Computed values

DFT (r2SCAN) gives rock salt ytterbium monosulfide [Fm-3m] a shear modulus of a randomly oriented polycrystal of 55.5 GPa, an orientation-averaged Young's modulus of 131 GPa, an isotropic Poisson's ratio of 0.178, a C11 of 179 GPa, a C12 of 12.1 GPa and a C13 of 12.1 GPa.
BLYP predicts that hexagonal Ce3Al [P6_3/mmc] has a longitudinal wave velocity vl of 3.01 km/s, a transverse sound velocity vt of 1.59 km/s and a θ_Debye of 172 K.
HSEsol gives xenotime holmium orthophosphate (remark: without LO-TO splitting) a maximum zone-center phonon frequency (no LO-TO splitting) of 1095 1/cm. Measurements on it find a highest zone-centre phonon of 1055 cm⁻¹ (295 K, micro-Raman).
optB88-vdW gives O'3-sodium nickelate [C2/m] an a of 5.424 Å, a b lattice parameter of 2.853 Å, a unit-cell parameter c of 5.558 Å and an interaxial angle β of 111.20 °. Experimentally, it has a = 5.319, b = 2.845, c = 5.583 Å (Rietveld refinement of powder X-ray and neutron diffraction, on the paper's own axes).
rev-vdW-DF2 gives anti-ReO3 cuprous nitride (remark: without LO-TO splitting) a maximum zone-center phonon frequency (no LO-TO splitting) of 645 1/cm. As measured, Cu3N (cubic anti-ReO3, Pm-3m) has a highest zone-centre phonon of 629.1 cm⁻¹ (film, FTIR reflectivity and transmissivity).
DFT (PBEsol) gives LBO (lithium triborate) [Pna2_1] a calculated band-gap energy of 6.36 eV. Experimentally, it has a band gap of 7.78 eV (298 K, direct).
r²SCAN+rVV10 gives palladium a net spin moment of 0.42 Bohr magnetons per atom.
r²SCAN+D3 predicts that orthorhombic LaInO3 [Pnma] has an a of 5.934 Å, a b lattice parameter of 8.222 Å and a unit-cell parameter c of 5.720 Å. Measurements on it find a = 5.941, b = 8.219, c = 5.725 Å (orthorhombic perovskite, single crystal, Pnma setting, on the paper's own axes).
DFT (r2SCAN) predicts that Tl4CdI6 [P4/mnc] has a unit-cell parameter c of 9.844 Å. Experimentally, it has a = 9.232, c = 9.601 Å (293 K, diffraction).
r²SCAN+rVV10 gives orthorhombic YAu3 [Pmmn] an a of 4.988 Å, a b lattice parameter of 6.129 Å and a unit-cell parameter c of 5.096 Å.
optB86b-vdW predicts that monoclinic thorium dicarbide has a formation energy from the elements of -0.34 eV atom⁻¹. In experiments on it, the formation enthalpy is -117.2 kJ/mol (monoclinic, 298 K).
r²SCAN0 gives orthorhombic zinc monoantimonide [Pbca] a formation energy from the elements of -0.15 eV atom⁻¹. In experiments on it, the formation enthalpy is -4.552 kcal/mol (298 K).
OFR2 predicts that β-cobalt aluminide has a formation energy from the elements of -0.59 eV atom⁻¹. Experimentally, it has a formation enthalpy of -108 kJ/mol.
DFT (LDA) predicts that C14 TiMn2 has a net spin moment of 0.00 Bohr magnetons per atom.
DFT (PBE) predicts that cyanospinel potassium tetracyanocadmate has a shear modulus of a randomly oriented polycrystal of 3.45 GPa, an orientation-averaged Young's modulus of 9.60 GPa, an isotropic Poisson's ratio of 0.391, a C11 of 20.3 GPa, a C12 of 11.9 GPa and a C13 of 11.9 GPa.
BLYP predicts that monoclinic Li2In2GeSe6 [Cc] has a formation energy from the elements of -0.73 eV atom⁻¹.
AM05 gives alpha-uranium disilicide a formation energy from the elements of -0.35 eV atom⁻¹. Experiment gives it a formation enthalpy of -129.7 kJ/mol (tetragonal, 298 K).
r²SCAN+D3 predicts that trigonal Ba5Nb4O15 [P-3m1] has an ε(0) of 58.9. Measurements on it find a static permittivity of 39 (ceramic, at 4.7 GHz).
rev-vdW-DF2 gives B1 calcium sulphide a Γ-point TO mode frequency of 231 1/cm. In the lab, CaS (Fm-3m) shows a zone-centre TO phonon of 229 cm⁻¹.
r²SCAN+D4 gives monoclinic HfB2O5 [P2_1/c] a calculated Eg (direct) of 5.15 eV.
hybrid DFT (HSE06) gives alpha-CdSO4 [Pmn21] a formation energy from the elements of -1.45 eV atom⁻¹. Experimentally, it has a formation enthalpy of -935 kJ/mol (298 K).
BEEF-vdW predicts that hexagonal GdRu2 [P6_3/mmc] has an a of 5.300 Å and a unit-cell parameter c of 9.055 Å. Experimentally, GdRu2 (P63/mmc) has a = 5.276, c = 8.904 Å (MgZn2 type (C14)).
DFT (PBEsol) predicts that CdCl2-type nickel dichloride [R-3m] (remark: in its own antiferromagnetic order) has a net spin moment of 0.00 Bohr magnetons per atom.
DD-RSH-CAM predicts that monoclinic K3SmAs2S8 [C2/c] (using the r2SCAN-rVV10 relaxed structure) (remark: 4f levels left out) has a calculated band-gap energy of 3.82 eV. Experiment gives K3SmAs2S8 (C2/c) a band gap of 2.2 eV (UV/vis/NIR spectroscopy).